First-principles data

Mg3Sn2P4Te (P1) | r²SCANh | formation energy -0.51 eV/atom
cubic Au2InSm (#225) | the free ion's multiplets | theoretical free-ion effective moment per f ion at room temperature 1.6 Bohr magnetons
beta-Mn2V2O7 (C2/m) | G0W0@HSE06 | smallest same-spin direct gap from G0W0 on top of HSE06 2.66 eV | spin splitting of the conduction band edge (HSE06+G0W0) 0.24 eV | Eg (G0W0/HSE06) 2.64 eV | valence band edge spin splitting (HSE06+G0W0) 2.00 eV [experiment: band gap = 1.75 eV (beta, monoclinic thortveitite-like, powder, UV-vis diffuse reflectance)]
monoclinic manganese(III) fluoride (MnF3) (#14), element: Mn | r²SCAN+U+V (U and V by linear response) | DFT+U+V bandgap Eg (r2SCAN functional) 2.41 eV
MoSi2-type Al2Fe | DFT-PBE | density 4.75 g/cm³ | decomposition energy ΔEd (compound minus competing phases) -26 meV per atom | cohesive energy Ec 4.28 eV/atom | Fermi-level density of states 0.04 per eV per atom
rhombohedral AsBa2F (#166) | r²SCAN+rVV10 | density 5.26 g/cm³ | decomposition energy ΔEd (compound minus competing phases) 134 meV per atom | cohesive energy Ec 4.39 eV/atom
monoclinic NaO6OsSrTc (#4) | DFT-r2SCAN | density 6.99 g/cm³ | decomposition energy ΔEd (compound minus competing phases) 7 meV per atom | cohesive energy Ec 5.36 eV/atom
YWN3 (R3c) | DFT-r2SCAN | volume 12.2 A^3/atom